With optB88-vdW, we obtain for frankdicksonite (barium difluoride) (-1.6% biaxial strain in the (110) plane) a computed smallest direct gap of 6.835 eV. In experiments on unstrained BaF2 (Fm-3m), the smallest direct gap is 11.0 eV (far-UV reflectance). With HSE12s, we obtain for MgZnGe2P4 (I-4) a computed smallest direct gap of 2.058 eV. With HSE06, we obtain for RbIn₂TlSe₄ (rubidium indium thallium selenide) (P6̄m2) (-2% biaxial strain in the (10-10) plane) a computed smallest direct gap of 1.646 eV. With HSE06, we obtain for Cs2Hg3Ti2S8 (P-1) a computed smallest direct gap of 3.071 eV. Calculations on rocksalt yttrium(III) nitride (Fm3̄m) (+3% uniaxial strain along [001], other dimensions held) with TM yield a computed smallest direct gap of 0.632 eV. When unstrained YN (Fm-3m) is measured, the smallest direct gap is 1.45 eV (powder, optical absorption edge). With optB88-vdW, we obtain for YSc₃InN₅ (yttrium scandium indium nitride) (Imm2) a computed smallest direct gap of 0.751 eV. Calculations on ordered Sc₀.₂₅Al₀.₇₅N (Pm) (+3% biaxial strain in the (100) plane) with HSE06 yield a computed smallest direct gap of 4.369 eV. Calculations on Ag3PS4 (Pmn21) with HSE06 yield a computed smallest direct gap of 2.296 eV. When it is measured, the optical gap is 2.43 eV (at room temperature, by diffuse reflectance). With HSE06, we obtain for half-Heusler TiIrSb (F-43m) (+2.4% uniaxial strain along [110]) a computed smallest direct gap of 2.394 eV. Experiment gives unstrained TiIrSb (F-43m) a smallest direct gap of 2.4 eV (powder, diffuse reflectance). With evGW@r2SCAN, we obtain for wurtz-stannite CdCu₂SiS₄ (-1.5% uniaxial strain along [010]) (remark: doubtful: the differences between the cells may be largely numerical noise or rounding) a computed smallest direct gap of 2.068 eV. When unstrained CdCu2SiS4 (orthorhombic, Pmn21) is measured, the band gap is 2.45 eV. With PBEsol, we obtain for Fr2AsCl5 (I4mm) a computed smallest direct gap of 3.311 eV. With PBEsol, we obtain for MgB₂GeO₆ (R3̄) a computed smallest direct gap of 4.628 eV. Calculations on Rb2InBiI6 (R3) (at 2 GPa) with HSE06 yield a computed smallest direct gap of 1.262 eV. Calculations on Mg₃BN₃ (magnesium boronitride) (P4/mmm) with HSE06 yield a computed smallest direct gap of 1.582 eV. Calculations on YSc₅AlN₇ (yttrium scandium aluminum nitride) (R3m) (-3% uniaxial strain along [1-100]) with HSE06 yield a computed smallest direct gap of 1.856 eV, an energy relative to the unstrained cell of 12.31 meV/atom and a uniaxial stress, positive in tension of -11.83 GPa. With HISS, we obtain for Al₂InPAs₂ (Cm) a computed smallest direct gap of 2.235 eV. With optB88-vdW, we obtain for Ga4P2AsSb (P-4m2) a computed smallest direct gap of 0.371 eV. With evGW@r2SCAN, we obtain for Mg₄Rb₂KCsP₄ (I4mm) (+2% biaxial strain in the (100) plane) a computed smallest direct gap of 2.739 eV. With PBEsol, we obtain for Pb₃Se₂Te (P2₁/m) a computed smallest direct gap of 0.341 eV. Calculations on CaO (burnt lime) (P6₃/mmc) with vdW-DF2 yield a computed smallest direct gap of 3.019 eV. As measured, CaO (NaCl type, Fm-3m) has a smallest direct gap of 6.88 eV (single crystal, 2 K, direct gap at X point). Calculations on Bi₂OS₂ (P4/nmm) (+6.75% shear strain between [001] and [100]) with HSE12+SOC yield a computed smallest direct gap of 0.712 eV. Experiment gives Bi2OS2 (P4/nmm) an optical gap of 0.99 eV (from a Tauc plot that assumes a direct transition, at an unstated temperature, by diffuse reflectance, on a powder). With mBEEF, we obtain for Al₅GaP₅Sb (P3m1) a computed smallest direct gap of 0.379 eV. Calculations on HfRb₂Cl₂I₄ (C2/m) (+0.5% uniaxial strain along [100]) with HSE06 yield a computed smallest direct gap of 3.416 eV. With RS-DDH, we obtain for YSbO₂S (P3m1) a computed smallest direct gap of 3.386 eV. Calculations on AlSF (P4/nmm) with HSE06 (remark: doubtful: the gap is so narrow that the bands may be crossed or inverted) yield a computed smallest direct gap of 1.244 eV. Calculations on LaH₂I (R3̄m) (+4.5% shear strain between [11-20] and [1-100]) with r2SCAN+D3(BJ) yield a computed smallest direct gap of 2.896 eV. With r2SCAN+rVV10, we obtain for SnCdTe₂ (tin cadmium telluride) (P3m1) (+1.5% biaxial strain in the (0001) plane) a computed smallest direct gap of 0.238 eV. With evGW@r2SCAN, we obtain for YSc₂InN₄ (yttrium scandium indium nitride) (I4/mmm) a computed smallest direct gap of 2.054 eV. With HSE12s, we obtain for RbTlCuAuI4 (C2) (+0.5% uniaxial strain along [100]) a computed smallest direct gap of 3.809 eV, an energy relative to the unstrained cell of 0.048 meV/atom and a uniaxial stress, positive in tension of 0.080 GPa. With HSE12, we obtain for Ga₂Te₅ (digallium pentatelluride) (I4/m) (+2.25% uniaxial strain along [100]) a computed smallest direct gap of 1.985 eV, an energy relative to the unstrained cell of 1.821 meV/atom and a uniaxial stress, positive in tension of 0.763 GPa. Measurements on Ga2Te5 (I4/m) find a smallest direct gap of 1.36 eV (film, optical absorption corrected for scattering). With LDA, we obtain for MgTe (P42/mnm) (at 1 GPa) a computed smallest direct gap of 2.445 eV. As measured, MgTe (F-43m) at ambient pressure has a band gap of 3.5 eV (quoted in the Experimental column of Table 1). Calculations on FePS (P2₁/c) with LDA yield a computed smallest direct gap of 0.829 eV.